{"compound": "orthorhombic MnVO4 (manganese vanadium oxide)", "space_group": "Cmmm", "system": "(001) plane strained biaxially by +2%, remaining dimensions unchanged", "method": "DFT-PBE", "mean nearest-neighbour (NN) spacing [Å]": 1.917, "smallest first-neighbour distance of vanadium [Å]": 1.916, "longest center-to-vertex distance in the V coordination polyhedron [Å]": 1.963}
{"compound": "trigonal Sn3SSe4Te", "space_group": "P3m1", "method": "PET-OMAD-S (machine-learned potential)", "remark": "doubtful: it includes the strain energy of another functional's geometry", "heat of formation [eV atom⁻¹]": -0.30}
{"compound": "zinc-blende boron monophosphide", "space_group": "F-43m", "method": "PET-MAD-S 1.6 (machine-learned potential)", "bulk modulus K [GPa]": 169, "observed": "bulk modulus 169 GPa"}
{"compound": "TiNbC2", "space_group": "P4/mmm", "system": "at 3 GPa", "method": "DFT-PBE", "unit-cell edge length a [Å]": 3.113, "unit cell dimension c [Å]": 4.394, "calculated density [g/cm3]": 6.426, "mean nearest-neighbour (NN) spacing [Å]": 2.197, "smallest first-neighbour distance of niobium [Å]": 2.197, "longest center-to-vertex distance in the Nb coordination polyhedron [Å]": 2.201}
{"compound": "1T-FeCl2", "space_group": "P-3m1", "system": "-3% biaxial strain in the (0001) plane", "method": "DFT-r2SCAN", "net magnetization [μ_B/atom]": 1.33, "observed": "unstrained FeCl2 (R-3m): saturation moment per atom 1.467 μB (single crystal, in a saturating field, 4.2 K, saturation magnetisation above the metamagnetic transition)"}
{"compound": "trigonal ordered Hg0.25Zn0.75Se0.5Te0.5", "space_group": "P3m1", "system": "(0001) biaxial strain, ε = +1.5%", "method": "PET-OMAD-S (machine-learned potential)", "strain energy [meV/atom]": 3.030, "mean in-plane stress σ∥ (positive = tensile) [GPa]": 1.193}
{"compound": "tetragonal indium(II) telluride (InTe)", "space_group": "I4/mcm", "method": "PET-OMAD-S (machine-learned potential)", "volume per atom [Å^3/atom]": 30.6, "observed": "InTe (Fm-3m): volume 29.22 Å³/atom (diffraction)"}
{"compound": "SnCuO2", "space_group": "P4mm", "method": "DFT-r2SCAN", "electronic density of states at the Fermi level N(EF) [states/eV per atom]": 0.358, "mean magnitude of the group velocity on the Fermi surface [10⁵ m/s]": 3.945}
{"compound": "monoclinic ordered Mg0.875Zn0.125O", "space_group": "P2/m", "method": "DFT (LDA)", "calculated bandgap energy [eV]": 3.91}
{"compound": "HfVO4", "space_group": "P-4m2", "method": "DFT-PBEsol", "calculated density [g/cm3]": 8.165, "mean nearest-neighbour (NN) spacing [Å]": 1.975, "unit-cell edge length a [Å]": 3.442, "unit cell dimension c [Å]": 5.037, "mean bond length between the V site and its 4 nearest neighbours [Å]": 1.945}
{"compound": "Hg2Zn5S6Te", "space_group": "R3m", "method": "SevenNet-l3i5 (machine-learned potential)", "heat of formation [eV atom⁻¹]": -0.53}
{"compound": "rhombohedral Cd2PCl", "space_group": "R-3m", "method": "rSCAN", "calculated bandgap energy [eV]": 0.00}
{"compound": "rhombohedral TiCr3O6 (titanium chromium oxide)", "space_group": "R3", "system": "+2% axial strain in the [1-100] direction", "method": "MACE-MPA-0 (machine-learned potential)", "volume per atom [Å^3/atom]": 10.7}
{"compound": "monoclinic ordered Sc0.625Al0.375N", "space_group": "P2/m", "system": "Pm configuration, 54% heteroatomic pairs", "method": "MACE-MPA-0 (machine-learned potential)", "remark": "without LO-TO splitting", "highest Γ-point phonon frequency [cm^-1]": 682}
{"compound": "ordered Ge0.5Sn0.5SSe", "system": "freestanding sheet, -2.4% in-plane biaxial strain", "method": "DFT-PBEsol", "E_vac − E_CBM [eV]": 5.40}
{"compound": "orthorhombic TaReMo2P4 (tantalum rhenium molybdenum phosphide)", "space_group": "Pmm2", "method": "DFT-PBE", "heat of formation [eV atom⁻¹]": -0.61}
{"compound": "Fe2TiO5", "space_group": "Cmcm", "method": "DFT-r2SCAN", "maximum local spin moment [Bohr magnetons]": 4.110}
{"compound": "tetragonal lead(IV) fluoride (PbF4)", "space_group": "I4/mmm", "system": "at a pressure of 4 GPa", "method": "HSEsol", "calculated bandgap energy [eV]": 3.69}
{"compound": "monoclinic Pb2TeO5", "space_group": "C2/c", "method": "SevenNet-0 (machine-learned potential)", "heat of formation [eV atom⁻¹]": -1.18}
{"compound": "In2Al4N5Sb", "space_group": "P3m1", "system": "+2% biaxial strain in the (0001) plane", "method": "r2SCAN+rVV10", "density of states within about 0.4 eV of the Fermi energy [states/eV per atom]": 0.111}
{"compound": "orthorhombic Nb2RuIrO8 (niobium ruthenium iridium oxide)", "space_group": "Cmmm", "method": "DFT-PBE", "calculated bandgap energy [eV]": 0.00}
{"compound": "cubic titanium(III) nitride (TiN)", "space_group": "Fm-3m", "system": "cell parameters taken from ScN", "method": "PBE+rVV10L", "density of states within about 0.2 eV of the Fermi energy [states/eV per atom]": 0.558, "mean magnitude of the group velocity on the Fermi surface [10⁵ m/s]": 5.666, "GH [GPa]": 105.4, "VRH Young's modulus [GPa]": 243.7, "elastic modulus C11 [GPa]": 218.9, "elastic modulus C12 [GPa]": 67.46, "observed": "unstrained TiN (Fm-3m): shear modulus 173 GPa (Brillouin scattering), Young's modulus 440 GPa; unstrained TiN (cubic, Fm-3m): C11 631 GPa, C12 165 GPa"}
{"compound": "rhombohedral ordered Ga0.5Al0.5N", "space_group": "R3m", "system": "(0001) biaxial strain, ε = +3%", "method": "DFT-r2SCAN", "average electron effective mass [m0]": 0.21}
{"compound": "monoclinic Ag3Cu2Cl5 (silver copper chloride)", "space_group": "C2/m", "system": "(010) biaxial strain, ε = -1%", "method": "DFT-PBEsol", "longest center-to-vertex distance in the Cl coordination polyhedron [Å]": 2.696}
{"compound": "rhombohedral GaAlO3 (gallium aluminum oxide)", "space_group": "R32", "method": "DFT-PBEsol", "volume per atom [Å^3/atom]": 9.2}
{"compound": "K2TaNbS6", "space_group": "Fm-3m", "method": "DFT-PBE", "unit-cell edge length a [Å]": 9.736, "calculated density [g/cm3]": 3.918, "mean nearest-neighbour (NN) spacing [Å]": 2.633}
{"compound": "hexagonal BeSc2P2Te", "space_group": "P-6m2", "system": "cell parameters taken from BeSc2P2Se", "method": "PET-OMat-S (machine-learned potential)", "remark": "without LO-TO splitting", "highest Γ-point phonon frequency [cm^-1]": 962}
{"compound": "BaAl4", "space_group": "I4/mmm", "system": "at 6 GPa", "method": "optB88-vdW", "volume per atom [Å^3/atom]": 21.8}
{"compound": "orthorhombic aluminum chloride oxide (AlOCl)", "space_group": "Pmmn", "method": "PBE+D3(BJ)", "longest center-to-vertex distance in the O coordination polyhedron [Å]": 1.994}
{"compound": "rhombohedral intermetallic AuNi3", "space_group": "R-3m", "method": "EAM (force field)", "remark": "without LO-TO splitting", "highest Γ-point phonon frequency [cm^-1]": 274}
{"compound": "chalcopyrite CuGaS2", "space_group": "I-42d", "method": "DFT-PBE", "volume per atom [Å^3/atom]": 19.1, "observed": "volume 18.75 Å³/atom (diffraction)"}
{"compound": "tetragonal Al3Sb2Bi", "space_group": "I-4m2", "method": "DFT-PBE", "elastic modulus C13 [GPa]": 33.25, "elastic modulus C33 [GPa]": 69.99, "elastic modulus C44 [GPa]": 33.58}